DFT results

crystal & space group & measured & functional & mean atomic volume [Å^3/atom] \\
\hline
RbAgSe4 & P212121 & volume = 29.03 Å³/atom (diffraction) & r2SCAN+rVV10 & 28.2 \\